At the rVV10 level, TiMo3S4Te4 (P3m1) (-1% uniaxial strain parallel to [11-20]) shows a N(E) within ~0.4 eV of E_F of 0.395 states/eV per atom, an energy difference ΔE with respect to the unstrained lattice of 0.552 meV/atom and a uniaxial tensile stress (negative in compression) of -0.908 GPa. At the rMS-RPBEl level, MnGa4 (Im-3m) (+1% biaxial strain in the (111) plane) shows a N(E) within ~0.4 eV of E_F of 0.272 states/eV per atom and a highest spin magnetic moment among all atomic sites of 1.655 μB. Experiment gives MnGa4 (Im-3m) an ordered moment of 0.8 μB (for Mn, at 1.5 K, by neutron powder diffraction, on a polycrystal). At the MS0 level, Mg3Pt2Au (P4/mmm) shows a N(E) within ~0.4 eV of E_F of 0.234 states/eV per atom. According to HISS, PdAu2Ga (Fmmm) has a N(E) within ~0.4 eV of E_F of 0.241 states/eV per atom.